Relaxed structures from a DFT study of Pt on Mo's site in MoTe2 (P63/mmc)

They can include metastable forms and reference structures, such as a clean host or a free molecule. Learned potentials proposed many of the starting structures, and made any amorphous part.

A periodic cell (Mo17PtTe36), relaxed in r2SCAN+rVV10:
54
Lattice="10.6266 0 0 5.3133 9.2029 0 0 0 14.1809" pbc="T T T"
Te 12.374 7.191 1.603
Te 1.896 0.92 1.705
Te 5.338 0.984 1.71
Te 7.023 4.139 1.711
Te 8.91 7.162 1.681
Te 3.497 4.08 1.789
Te 5.315 7.182 1.766
Te 8.885 1.065 1.926
Te 10.601 4.089 1.917
Pt 10.9 1.934 3.541
Mo 3.586 1.973 3.542
Mo 6.941 2.149 3.543
Mo 5.293 5.126 3.542
Mo 8.694 5.221 3.543
Mo 12.42 5.335 3.542
Mo 14.04 8.045 3.542
Mo 7.174 8.109 3.54
Mo 10.683 8.13 3.541
Te 8.888 1.069 5.157
Te 10.605 4.09 5.164
Te 3.496 4.081 5.296
Te 5.315 7.182 5.318
Te 1.897 0.918 5.377
Te 5.337 0.984 5.372
Te 7.024 4.14 5.374
Te 8.911 7.165 5.401
Te 12.378 7.196 5.481
Te 3.538 2.047 8.84
Te 7.079 2.049 8.841
Te 10.623 2.046 8.836
Te 5.3 5.115 8.834
Te 8.846 5.109 8.839
Te 12.388 5.111 8.837
Te 7.077 8.177 8.843
Te 10.621 8.186 8.845
Te 14.166 8.187 8.837
Mo 1.771 1.028 10.632
Mo 5.315 1.032 10.634
Mo 8.86 1.033 10.632
Mo 3.538 4.098 10.632
Mo 7.076 4.099 10.634
Mo 10.624 4.093 10.631
Mo 5.31 7.161 10.632
Mo 8.856 7.159 10.633
Mo 12.401 7.163 10.631
Te 3.537 2.048 12.427
Te 7.082 2.049 12.427
Te 10.623 2.046 12.427
Te 5.299 5.116 12.43
Te 8.848 5.108 12.426
Te 12.387 5.112 12.426
Te 7.078 8.179 12.423
Te 10.623 8.181 12.421
Te 14.165 8.187 12.425

A periodic cell (Mo17PtTe36, atomic moments summing to 1.8 μB), relaxed in r2SCAN+rVV10:
54
Lattice="10.6266 0 0 5.3133 9.2029 0 0 0 14.1809" pbc="T T T"
Te 8.924 7.162 1.633
Te 12.35 7.16 1.638
Te 5.328 0.983 1.666
Te 7.071 4.114 1.732
Te 1.82 0.967 1.828
Te 3.528 4.09 1.777
Te 10.588 4.154 1.817
Te 5.322 7.194 1.79
Te 8.864 1.032 1.911
Mo 3.675 1.995 3.542
Mo 6.923 2.083 3.542
Pt 10.754 2.127 3.542
Mo 5.332 5.116 3.542
Mo 12.404 5.243 3.542
Mo 8.751 5.254 3.542
Mo 7.27 8.039 3.542
Mo 14.015 8.034 3.542
Mo 10.637 8.159 3.542
Te 8.864 1.032 5.175
Te 1.82 0.967 5.258
Te 3.528 4.091 5.308
Te 10.588 4.154 5.265
Te 5.323 7.192 5.296
Te 5.325 0.982 5.417
Te 7.072 4.112 5.351
Te 12.35 7.161 5.447
Te 8.923 7.162 5.452
Te 3.537 2.044 8.837
Te 7.084 2.045 8.838
Te 10.624 2.042 8.833
Te 5.307 5.111 8.834
Te 8.851 5.107 8.841
Te 12.394 5.107 8.837
Te 7.079 8.18 8.839
Te 10.626 8.182 8.85
Te 14.168 8.183 8.835
Mo 1.769 1.027 10.632
Mo 5.314 1.031 10.634
Mo 8.86 1.027 10.632
Mo 3.543 4.091 10.632
Mo 7.08 4.093 10.632
Mo 10.627 4.087 10.631
Mo 5.312 7.158 10.631
Mo 8.853 7.158 10.632
Mo 12.405 7.157 10.631
Te 3.537 2.044 12.428
Te 7.085 2.044 12.427
Te 10.624 2.042 12.431
Te 5.306 5.112 12.429
Te 8.851 5.106 12.422
Te 12.394 5.106 12.425
Te 7.079 8.179 12.424
Te 10.627 8.178 12.415
Te 14.168 8.181 12.426

A periodic cell (Mo17PtTe36, charge +2), relaxed in r2SCAN+rVV10:
54
Lattice="10.6266 0 0 5.3133 9.2029 0 0 0 14.1809" pbc="T T T"
Te 8.909 7.19 1.612
Te 5.33 1.008 1.699
Te 7.078 4.103 1.708
Te 5.322 7.145 1.705
Te 12.389 7.179 1.699
Te 1.826 0.908 1.811
Te 3.538 4.091 1.784
Te 10.553 4.199 1.81
Te 8.954 1.075 1.918
Mo 3.609 1.991 3.544
Mo 6.979 2.112 3.545
Pt 10.877 2.194 3.544
Mo 5.376 5.149 3.545
Mo 12.381 5.199 3.545
Mo 8.688 5.313 3.545
Mo 7.172 7.936 3.544
Mo 14.178 8.046 3.544
Mo 10.622 8.18 3.545
Te 8.953 1.074 5.17
Te 1.826 0.908 5.277
Te 3.538 4.09 5.305
Te 10.553 4.199 5.279
Te 5.33 1.008 5.39
Te 7.081 4.101 5.381
Te 5.323 7.143 5.384
Te 12.39 7.179 5.392
Te 8.908 7.19 5.478
Te 3.547 2.048 8.839
Te 7.096 2.049 8.841
Te 10.637 2.05 8.838
Te 5.316 5.113 8.846
Te 8.861 5.115 8.847
Te 12.405 5.115 8.838
Te 7.089 8.186 8.848
Te 14.177 8.189 8.841
Te 10.638 8.189 8.855
Mo 1.781 1.034 10.637
Mo 5.325 1.04 10.635
Mo 8.873 1.034 10.635
Mo 3.549 4.095 10.635
Mo 7.093 4.096 10.636
Mo 10.64 4.096 10.633
Mo 5.321 7.165 10.634
Mo 8.864 7.165 10.635
Mo 12.417 7.162 10.635
Te 3.548 2.05 12.432
Te 7.096 2.048 12.429
Te 10.636 2.051 12.432
Te 5.315 5.114 12.424
Te 8.863 5.114 12.422
Te 12.403 5.114 12.431
Te 7.088 8.184 12.423
Te 10.639 8.187 12.416
Te 14.178 8.188 12.428

A periodic cell (Mo17PtTe36, charge -2), relaxed in r2SCAN+rVV10:
54
Lattice="10.6266 0 0 5.3133 9.2029 0 0 0 14.1809" pbc="T T T"
Te 2.006 0.94 1.632
Te 5.327 0.941 1.668
Te 8.639 0.981 1.663
Te 8.928 7.04 1.738
Te 12.351 7.06 1.716
Te 3.511 4.112 1.79
Te 7.077 4.142 1.758
Te 5.327 7.176 1.775
Te 10.613 3.789 2.166
Pt 10.643 1.26 3.286
Mo 3.701 2.048 3.522
Mo 6.915 2.111 3.524
Mo 7.233 8.18 3.492
Mo 14.037 8.164 3.503
Mo 5.306 5.117 3.556
Mo 12.419 5.202 3.647
Mo 10.652 8.115 3.563
Mo 8.763 5.156 3.661
Te 1.804 1.101 5.201
Te 8.847 1.149 5.176
Te 5.326 7.234 5.266
Te 5.329 0.966 5.4
Te 3.557 4.084 5.352
Te 7.015 4.107 5.395
Te 8.851 7.203 5.402
Te 12.417 7.203 5.426
Te 10.597 4.266 5.551
Te 3.538 2.045 8.838
Te 7.085 2.045 8.844
Te 10.625 2.039 8.836
Te 5.308 5.126 8.827
Te 8.846 5.11 8.822
Te 12.398 5.108 8.822
Te 7.079 8.185 8.843
Te 10.626 8.176 8.837
Te 14.171 8.188 8.836
Mo 1.773 1.03 10.642
Mo 5.313 1.023 10.63
Mo 8.86 1.026 10.642
Mo 3.546 4.099 10.631
Mo 7.079 4.103 10.634
Mo 10.624 4.094 10.62
Mo 8.856 7.147 10.629
Mo 5.311 7.162 10.636
Mo 12.404 7.153 10.627
Te 10.626 2.05 12.438
Te 3.55 2.053 12.426
Te 7.078 2.051 12.425
Te 5.307 5.117 12.437
Te 8.858 5.103 12.429
Te 12.388 5.104 12.425
Te 7.088 8.173 12.428
Te 10.625 8.171 12.419
Te 14.162 8.177 12.434

A periodic cell (Mo17PtTe36, charge -2, atomic moments summing to 1.8 μB), relaxed in r2SCAN+rVV10 with forces of up to 0.23 eV/Å left:
54
Lattice="10.6266 0 0 5.3133 9.2029 0 0 0 14.1809" pbc="T T T"
Te 10.588 4.319 1.649
Te 8.898 7.239 1.627
Te 1.886 0.883 1.656
Te 5.38 1.014 1.702
Te 12.453 7.272 1.746
Te 7.13 4.035 1.83
Te 3.553 4.083 1.777
Te 5.292 7.146 1.773
Te 9.083 1.151 2.163
Pt 11.288 2.452 3.325
Mo 3.588 1.933 3.506
Mo 12.358 5.232 3.497
Mo 8.827 5.363 3.522
Mo 7.141 8.016 3.528
Mo 6.942 1.96 3.643
Mo 5.342 5.112 3.559
Mo 10.62 8.203 3.558
Mo 14.167 8.075 3.656
Te 1.676 0.962 5.208
Te 10.549 4.097 5.21
Te 3.498 4.061 5.26
Te 7.141 4.088 5.313
Te 5.232 0.996 5.438
Te 5.352 7.104 5.386
Te 12.359 7.131 5.4
Te 8.876 7.217 5.438
Te 8.675 0.896 5.57
Te 3.532 2.045 8.826
Te 7.084 2.047 8.818
Te 10.63 2.048 8.839
Te 5.31 5.108 8.834
Te 8.857 5.109 8.832
Te 12.397 5.106 8.826
Te 7.081 8.184 8.833
Te 10.627 8.184 8.839
Te 14.171 8.18 8.809
Mo 1.779 1.024 10.636
Mo 5.316 1.04 10.624
Mo 8.851 1.018 10.615
Mo 3.539 4.085 10.627
Mo 7.09 4.087 10.63
Mo 10.632 4.101 10.635
Mo 5.31 7.164 10.626
Mo 8.854 7.158 10.627
Mo 12.416 7.158 10.621
Te 3.545 2.046 12.433
Te 7.093 2.038 12.427
Te 10.62 2.042 12.426
Te 5.312 5.111 12.424
Te 8.849 5.112 12.421
Te 12.406 5.117 12.427
Te 7.08 8.173 12.421
Te 10.636 8.184 12.409
Te 14.17 8.189 12.425

A periodic cell (Mo17PtTe36, charge -1, atomic moments summing to 0.9 μB), relaxed in r2SCAN+rVV10:
54
Lattice="10.6266 0 0 5.3133 9.2029 0 0 0 14.1809" pbc="T T T"
Te 1.997 0.939 1.643
Te 5.329 0.931 1.615
Te 8.65 0.977 1.659
Te 8.929 7.057 1.73
Te 12.351 7.085 1.714
Te 3.488 4.09 1.803
Te 7.103 4.115 1.783
Te 5.316 7.153 1.77
Te 10.612 3.83 2.147
Pt 10.637 1.319 3.288
Mo 3.753 1.992 3.515
Mo 6.882 2.047 3.513
Mo 7.215 8.172 3.488
Mo 14.052 8.175 3.502
Mo 5.309 5.085 3.552
Mo 12.409 5.231 3.647
Mo 10.643 8.16 3.563
Mo 8.776 5.197 3.677
Te 1.812 1.097 5.193
Te 8.84 1.137 5.185
Te 3.54 4.058 5.341
Te 5.321 7.213 5.257
Te 5.334 0.962 5.447
Te 7.031 4.079 5.382
Te 8.848 7.239 5.411
Te 12.415 7.226 5.429
Te 10.595 4.312 5.555
Te 3.537 2.042 8.841
Te 7.087 2.043 8.845
Te 10.625 2.039 8.838
Te 5.309 5.121 8.832
Te 8.845 5.111 8.828
Te 12.399 5.109 8.829
Te 7.077 8.185 8.842
Te 10.626 8.175 8.842
Te 14.172 8.187 8.838
Mo 1.772 1.026 10.642
Mo 5.315 1.022 10.631
Mo 8.861 1.025 10.642
Mo 3.546 4.097 10.631
Mo 7.08 4.1 10.634
Mo 10.626 4.093 10.621
Mo 5.313 7.161 10.636
Mo 8.854 7.151 10.63
Mo 12.405 7.154 10.629
Te 7.079 2.049 12.423
Te 10.626 2.049 12.437
Te 3.548 2.05 12.423
Te 5.308 5.114 12.434
Te 8.858 5.104 12.426
Te 12.389 5.104 12.425
Te 7.086 8.172 12.429
Te 10.625 8.17 12.417
Te 14.164 8.175 12.432

A periodic cell (Mo17PtTe36, charge -1, atomic moments summing to 2.7 μB), relaxed in r2SCAN+rVV10:
54
Lattice="10.6266 0 0 5.3133 9.2029 0 0 0 14.1809" pbc="T T T"
Te 5.296 0.967 1.624
Te 8.919 7.193 1.58
Te 12.34 7.171 1.621
Te 1.811 0.971 1.84
Te 3.534 4.087 1.78
Te 7.126 4.083 1.802
Te 10.603 4.155 1.845
Te 5.325 7.202 1.807
Te 8.841 1.016 1.898
Mo 3.694 1.981 3.541
Mo 6.867 1.957 3.542
Pt 10.719 2.097 3.542
Mo 5.32 5.116 3.542
Mo 12.424 5.287 3.543
Mo 8.828 5.378 3.542
Mo 7.301 8.03 3.541
Mo 13.977 8.036 3.544
Mo 10.608 8.166 3.542
Te 1.811 0.971 5.243
Te 8.841 1.017 5.187
Te 10.602 4.155 5.238
Te 3.534 4.087 5.304
Te 7.127 4.083 5.281
Te 5.327 7.2 5.279
Te 5.295 0.968 5.459
Te 8.917 7.194 5.504
Te 12.34 7.173 5.466
Te 3.537 2.046 8.836
Te 7.084 2.046 8.836
Te 10.624 2.045 8.832
Te 5.31 5.109 8.828
Te 8.85 5.107 8.838
Te 12.397 5.107 8.834
Te 7.076 8.18 8.837
Te 14.17 8.182 8.834
Te 10.626 8.183 8.854
Mo 1.77 1.027 10.632
Mo 5.314 1.035 10.634
Mo 8.859 1.027 10.632
Mo 3.545 4.093 10.632
Mo 7.08 4.093 10.633
Mo 10.628 4.091 10.631
Mo 5.313 7.155 10.63
Mo 8.85 7.157 10.632
Mo 12.408 7.155 10.631
Te 3.536 2.046 12.43
Te 7.086 2.045 12.431
Te 10.624 2.044 12.43
Te 5.309 5.112 12.436
Te 8.851 5.107 12.426
Te 12.396 5.108 12.427
Te 7.077 8.18 12.424
Te 10.628 8.178 12.411
Te 14.171 8.181 12.427

A periodic cell (Mo17PtTe36, charge +1, atomic moments summing to 0.9 μB), relaxed in r2SCAN+rVV10:
54
Lattice="10.6266 0 0 5.3133 9.2029 0 0 0 14.1809" pbc="T T T"
Te 8.915 7.193 1.606
Te 5.331 1.004 1.691
Te 7.079 4.108 1.736
Te 5.328 7.142 1.734
Te 12.386 7.181 1.694
Te 1.829 0.91 1.807
Te 3.525 4.083 1.78
Te 10.556 4.199 1.804
Te 8.967 1.085 1.935
Mo 3.615 1.987 3.545
Mo 6.964 2.078 3.545
Pt 10.9 2.205 3.545
Mo 5.336 5.125 3.545
Mo 12.379 5.205 3.545
Mo 8.714 5.319 3.545
Mo 7.189 7.955 3.544
Mo 14.144 8.055 3.544
Mo 10.621 8.18 3.545
Te 8.967 1.085 5.155
Te 1.829 0.909 5.284
Te 3.525 4.083 5.309
Te 10.556 4.199 5.284
Te 5.329 1.003 5.398
Te 7.081 4.108 5.353
Te 5.328 7.141 5.356
Te 12.388 7.183 5.396
Te 8.915 7.193 5.483
Te 3.547 2.048 8.839
Te 7.097 2.049 8.841
Te 10.637 2.051 8.838
Te 5.314 5.112 8.844
Te 8.859 5.114 8.847
Te 12.404 5.115 8.838
Te 7.087 8.184 8.847
Te 14.178 8.19 8.839
Te 10.637 8.189 8.853
Mo 1.781 1.033 10.636
Mo 5.326 1.039 10.636
Mo 8.873 1.034 10.635
Mo 3.548 4.095 10.635
Mo 7.091 4.096 10.636
Mo 10.639 4.096 10.634
Mo 5.32 7.164 10.634
Mo 8.864 7.165 10.635
Mo 12.416 7.163 10.634
Te 3.548 2.049 12.432
Te 7.098 2.048 12.431
Te 10.637 2.051 12.432
Te 5.314 5.114 12.426
Te 8.861 5.113 12.423
Te 12.403 5.115 12.431
Te 7.087 8.183 12.423
Te 10.639 8.186 12.416
Te 14.178 8.189 12.429

A periodic cell (Mo17PtTe36, charge +2), relaxed in r2SCAN+rVV10 with forces of up to 0.19 eV/Å left:
54
Lattice="10.6266 0 0 5.3133 9.2029 0 0 0 14.1809" pbc="T T T"
Te 5.313 0.942 1.634
Te 8.903 7.148 1.609
Te 12.366 7.141 1.647
Te 3.544 4.064 1.735
Te 7.078 4.074 1.709
Te 5.319 7.146 1.73
Te 1.841 0.961 1.816
Te 8.81 1.006 1.823
Te 10.604 4.093 1.857
Pt 10.653 1.948 3.53
Mo 3.71 1.997 3.526
Mo 6.91 2.03 3.525
Mo 5.331 5.08 3.525
Mo 8.719 5.248 3.525
Mo 12.47 5.217 3.526
Mo 7.193 8.005 3.524
Mo 10.623 8.134 3.527
Mo 14.092 8.064 3.526
Te 1.839 0.956 5.238
Te 8.807 1.006 5.23
Te 10.602 4.093 5.191
Te 3.544 4.064 5.317
Te 7.078 4.073 5.341
Te 5.321 7.145 5.32
Te 5.312 0.941 5.42
Te 8.901 7.146 5.442
Te 12.368 7.141 5.406
Te 3.539 2.036 8.825
Te 7.085 2.038 8.827
Te 10.626 2.034 8.82
Te 5.311 5.105 8.826
Te 8.855 5.1 8.826
Te 12.396 5.098 8.823
Te 7.081 8.174 8.827
Te 10.628 8.172 8.839
Te 14.169 8.172 8.824
Mo 1.77 1.02 10.62
Mo 5.316 1.023 10.619
Mo 8.863 1.018 10.618
Mo 3.546 4.086 10.618
Mo 7.085 4.087 10.619
Mo 10.63 4.078 10.617
Mo 8.855 7.149 10.619
Mo 12.407 7.146 10.619
Mo 5.315 7.153 10.618
Te 3.54 2.038 12.412
Te 7.085 2.037 12.411
Te 10.626 2.035 12.418
Te 5.31 5.105 12.411
Te 8.856 5.099 12.41
Te 12.396 5.098 12.413
Te 7.081 8.172 12.412
Te 10.63 8.17 12.399
Te 14.168 8.172 12.413

A periodic cell (Mo17PtTe36, charge +1, atomic moments summing to 0.9 μB), relaxed in r2SCAN+rVV10 with forces of up to 0.11 eV/Å left:
54
Lattice="10.6266 0 0 5.3133 9.2029 0 0 0 14.1809" pbc="T T T"
Te 8.883 7.148 1.632
Te 12.354 7.163 1.638
Te 5.296 0.97 1.686
Te 7.019 4.096 1.71
Te 5.29 7.142 1.733
Te 1.814 0.906 1.755
Te 3.483 4.064 1.766
Te 10.55 4.118 1.848
Te 8.874 1.046 1.903
Mo 3.572 1.965 3.531
Pt 10.819 2.039 3.534
Mo 6.917 2.089 3.534
Mo 5.289 5.104 3.533
Mo 8.672 5.24 3.533
Mo 12.378 5.246 3.533
Mo 7.15 8.007 3.531
Mo 14.069 8.031 3.533
Mo 10.624 8.133 3.531
Te 8.872 1.046 5.167
Te 10.55 4.12 5.217
Te 1.82 0.904 5.31
Te 3.482 4.062 5.297
Te 5.292 7.142 5.331
Te 5.291 0.967 5.376
Te 7.02 4.095 5.356
Te 8.883 7.15 5.429
Te 12.353 7.162 5.426
Te 3.545 2.037 8.813
Te 7.091 2.035 8.814
Te 10.632 2.036 8.808
Te 5.312 5.101 8.812
Te 8.859 5.098 8.815
Te 12.399 5.101 8.812
Te 7.086 8.169 8.819
Te 10.633 8.175 8.825
Te 14.175 8.176 8.811
Mo 1.776 1.02 10.608
Mo 5.322 1.022 10.609
Mo 8.87 1.02 10.608
Mo 3.548 4.085 10.607
Mo 7.088 4.085 10.608
Mo 10.635 4.079 10.607
Mo 5.317 7.149 10.607
Mo 8.864 7.148 10.607
Mo 12.411 7.151 10.607
Te 3.546 2.038 12.404
Te 7.093 2.037 12.404
Te 10.632 2.036 12.409
Te 5.312 5.104 12.404
Te 8.86 5.099 12.4
Te 12.399 5.102 12.404
Te 7.087 8.169 12.398
Te 10.634 8.172 12.394
Te 14.175 8.175 12.403

A periodic cell (Mo17PtTe36, charge +1, atomic moments summing to 0.9 μB), relaxed in r2SCAN+rVV10:
54
Lattice="10.6266 0 0 5.3133 9.2029 0 0 0 14.1809" pbc="T T T"
Te 5.322 0.985 1.635
Te 12.363 7.187 1.638
Te 7.095 4.095 1.748
Te 5.321 7.148 1.739
Te 8.907 7.188 1.669
Te 3.53 4.083 1.767
Te 10.632 4.155 1.817
Te 1.792 1.003 1.853
Te 8.833 0.999 1.866
Mo 3.707 1.995 3.539
Mo 6.918 2.032 3.54
Pt 10.633 2.105 3.541
Mo 5.322 5.115 3.54
Mo 8.804 5.243 3.54
Mo 12.442 5.277 3.541
Mo 7.16 8.044 3.538
Mo 14.089 8.016 3.539
Mo 10.658 8.206 3.541
Te 1.794 1.003 5.226
Te 8.831 0.997 5.212
Te 3.53 4.082 5.314
Te 7.096 4.094 5.33
Te 10.631 4.155 5.262
Te 5.322 7.148 5.339
Te 5.32 0.984 5.444
Te 8.906 7.188 5.41
Te 12.365 7.188 5.444
Te 3.537 2.045 8.84
Te 7.086 2.046 8.839
Te 10.624 2.045 8.835
Te 5.311 5.11 8.838
Te 8.854 5.11 8.839
Te 12.397 5.109 8.839
Te 7.081 8.182 8.839
Te 14.171 8.182 8.839
Te 10.627 8.183 8.852
Mo 1.769 1.028 10.633
Mo 5.316 1.034 10.633
Mo 8.862 1.028 10.632
Mo 3.545 4.093 10.632
Mo 7.087 4.094 10.633
Mo 10.629 4.09 10.632
Mo 5.317 7.159 10.631
Mo 8.854 7.159 10.633
Mo 12.407 7.158 10.631
Te 3.538 2.045 12.426
Te 7.088 2.046 12.426
Te 10.624 2.044 12.43
Te 5.311 5.111 12.425
Te 8.854 5.11 12.425
Te 12.397 5.109 12.424
Te 7.081 8.181 12.425
Te 10.629 8.179 12.413
Te 14.171 8.18 12.424

A periodic cell (Mo17PtTe36, atomic moments summing to 1.8 μB), relaxed in r2SCAN+rVV10:
54
Lattice="10.6266 0 0 5.3133 9.2029 0 0 0 14.1809" pbc="T T T"
Te 5.299 0.94 1.626
Te 8.881 7.17 1.675
Te 12.343 7.162 1.66
Te 3.498 4.043 1.821
Te 7.087 4.052 1.788
Te 5.3 7.113 1.756
Te 1.791 0.967 1.875
Te 8.793 0.967 1.888
Te 10.601 4.102 1.863
Mo 3.719 1.921 3.561
Mo 6.866 1.964 3.561
Pt 10.611 2.014 3.56
Mo 5.313 5.095 3.56
Mo 8.798 5.27 3.562
Mo 12.39 5.278 3.563
Mo 7.145 8.008 3.562
Mo 14.08 7.993 3.562
Mo 10.622 8.181 3.562
Te 8.793 0.967 5.236
Te 1.791 0.968 5.25
Te 3.499 4.044 5.301
Te 7.088 4.051 5.332
Te 10.6 4.103 5.26
Te 5.301 7.111 5.368
Te 5.297 0.94 5.496
Te 8.881 7.17 5.451
Te 12.345 7.163 5.465
Te 3.536 2.042 8.857
Te 7.085 2.042 8.857
Te 10.624 2.041 8.852
Te 5.31 5.105 8.854
Te 8.853 5.104 8.856
Te 12.395 5.104 8.855
Te 7.078 8.177 8.857
Te 10.624 8.177 8.868
Te 14.169 8.177 8.855
Mo 5.314 7.152 10.65
Mo 12.404 7.152 10.649
Mo 1.768 1.023 10.651
Mo 5.314 1.028 10.652
Mo 8.861 1.023 10.65
Mo 3.544 4.089 10.651
Mo 7.084 4.089 10.651
Mo 10.627 4.086 10.651
Mo 8.851 7.153 10.65
Te 3.536 2.041 12.446
Te 7.086 2.04 12.446
Te 10.624 2.04 12.45
Te 5.31 5.106 12.449
Te 8.853 5.104 12.446
Te 12.395 5.104 12.446
Te 7.079 8.176 12.443
Te 10.626 8.172 12.432
Te 14.169 8.176 12.443

A periodic cell (Mo17PtTe36, atomic moments summing to 1.8 μB), relaxed in r2SCAN+rVV10:
54
Lattice="10.6266 0 0 5.3133 9.2029 0 0 0 14.1809" pbc="T T T"
Te 5.269 0.999 1.623
Te 8.87 7.237 1.575
Te 5.3 7.126 1.697
Te 12.348 7.193 1.669
Te 1.776 0.939 1.795
Te 3.507 4.085 1.751
Te 7.108 4.085 1.785
Te 10.553 4.198 1.775
Te 8.908 1.053 1.902
Mo 3.604 1.993 3.517
Mo 6.885 1.967 3.517
Pt 10.821 2.208 3.52
Mo 5.293 5.136 3.519
Mo 12.371 5.217 3.519
Mo 8.812 5.404 3.518
Mo 7.128 7.985 3.517
Mo 14.122 8.036 3.517
Mo 10.568 8.218 3.518
Te 8.907 1.053 5.132
Te 1.778 0.939 5.241
Te 7.111 4.082 5.25
Te 3.508 4.083 5.286
Te 10.554 4.198 5.262
Te 5.3 7.126 5.338
Te 5.269 1 5.411
Te 12.35 7.196 5.367
Te 8.868 7.238 5.459
Te 3.537 2.045 8.809
Te 7.088 2.044 8.808
Te 10.626 2.046 8.803
Te 5.311 5.106 8.807
Te 8.852 5.111 8.812
Te 12.397 5.111 8.805
Te 7.078 8.181 8.816
Te 10.629 8.184 8.822
Te 14.171 8.183 8.807
Mo 1.77 1.029 10.606
Mo 5.318 1.033 10.606
Mo 8.864 1.028 10.604
Mo 3.543 4.092 10.604
Mo 7.086 4.091 10.606
Mo 10.631 4.092 10.603
Mo 5.312 7.155 10.605
Mo 8.856 7.16 10.606
Mo 12.408 7.158 10.604
Te 3.538 2.045 12.402
Te 7.09 2.043 12.404
Te 10.626 2.046 12.404
Te 5.311 5.107 12.403
Te 8.854 5.11 12.399
Te 12.396 5.111 12.402
Te 7.078 8.18 12.397
Te 10.631 8.181 12.39
Te 14.17 8.182 12.402

A periodic cell (Mo17PtTe36, charge -1, atomic moments summing to 0.9 μB), relaxed in r2SCAN+rVV10:
54
Lattice="10.6266 0 0 5.3133 9.2029 0 0 0 14.1809" pbc="T T T"
Te 5.323 0.976 1.576
Te 12.363 7.216 1.649
Te 8.896 7.227 1.665
Te 3.489 4.061 1.831
Te 7.124 4.076 1.808
Te 10.619 4.158 1.845
Te 5.324 7.119 1.758
Te 1.806 1.008 1.884
Te 8.822 1.005 1.91
Mo 3.782 1.913 3.557
Mo 6.831 1.956 3.556
Pt 10.646 2.103 3.556
Mo 5.319 5.105 3.557
Mo 8.851 5.334 3.557
Mo 12.381 5.333 3.559
Mo 7.15 8.037 3.557
Mo 14.094 8.003 3.558
Mo 10.644 8.251 3.558
Te 1.804 1.007 5.232
Te 8.821 1.005 5.203
Te 3.489 4.062 5.284
Te 7.124 4.076 5.303
Te 10.618 4.158 5.27
Te 5.324 7.117 5.358
Te 8.896 7.229 5.449
Te 5.321 0.978 5.537
Te 12.364 7.22 5.468
Te 10.619 2.049 8.848
Te 5.304 5.108 8.846
Te 3.53 2.048 8.852
Te 7.083 2.05 8.855
Te 8.847 5.113 8.851
Te 12.391 5.112 8.851
Te 7.071 8.181 8.852
Te 10.618 8.183 8.867
Te 14.167 8.185 8.851
Mo 1.763 1.027 10.647
Mo 5.309 1.037 10.649
Mo 8.857 1.029 10.647
Mo 3.538 4.095 10.649
Mo 7.078 4.098 10.649
Mo 10.621 4.096 10.649
Mo 5.308 7.155 10.648
Mo 8.843 7.159 10.648
Mo 12.401 7.159 10.646
Te 3.529 2.048 12.445
Te 7.085 2.049 12.444
Te 10.62 2.047 12.448
Te 8.846 5.113 12.445
Te 12.39 5.113 12.445
Te 7.071 8.182 12.443
Te 10.62 8.18 12.427
Te 14.166 8.183 12.441
Te 5.303 5.11 12.452

A periodic cell (Mo17PtTe36, charge -1, atomic moments summing to 0.9 μB), relaxed in r2SCAN+rVV10 with forces of up to 0.11 eV/Å left:
54
Lattice="10.6266 0 0 5.3133 9.2029 0 0 0 14.1809" pbc="T T T"
Te 8.941 7.145 1.627
Te 12.358 7.184 1.563
Te 5.349 0.965 1.671
Te 7.037 4.135 1.723
Te 1.849 0.943 1.806
Te 3.498 4.071 1.803
Te 5.323 7.22 1.817
Te 8.849 1.024 1.926
Te 10.607 4.151 1.881
Mo 3.673 1.951 3.541
Mo 6.918 2.112 3.542
Pt 10.78 2.053 3.541
Mo 5.306 5.12 3.542
Mo 8.716 5.258 3.543
Mo 12.416 5.37 3.541
Mo 7.307 8.046 3.541
Mo 13.946 8.012 3.544
Mo 10.677 8.116 3.541
Te 8.851 1.027 5.159
Te 10.61 4.151 5.2
Te 1.849 0.943 5.276
Te 3.496 4.072 5.282
Te 5.322 7.218 5.27
Te 5.346 0.964 5.41
Te 7.038 4.134 5.36
Te 8.94 7.148 5.458
Te 12.358 7.186 5.521
Te 3.539 2.044 8.836
Te 7.081 2.047 8.839
Te 10.625 2.044 8.835
Te 5.304 5.112 8.829
Te 8.847 5.107 8.839
Te 12.393 5.108 8.836
Te 7.08 8.177 8.837
Te 10.623 8.184 8.846
Te 14.17 8.185 8.836
Mo 1.774 1.025 10.631
Mo 5.315 1.032 10.635
Mo 8.86 1.032 10.633
Mo 3.543 4.095 10.632
Mo 7.076 4.097 10.633
Mo 10.626 4.092 10.632
Mo 5.315 7.158 10.631
Mo 8.854 7.157 10.633
Mo 12.404 7.159 10.631
Te 3.538 2.046 12.43
Te 7.083 2.048 12.429
Te 10.626 2.044 12.428
Te 5.302 5.115 12.435
Te 8.847 5.106 12.426
Te 12.392 5.108 12.427
Te 7.079 8.178 12.426
Te 10.624 8.178 12.42
Te 14.17 8.184 12.425
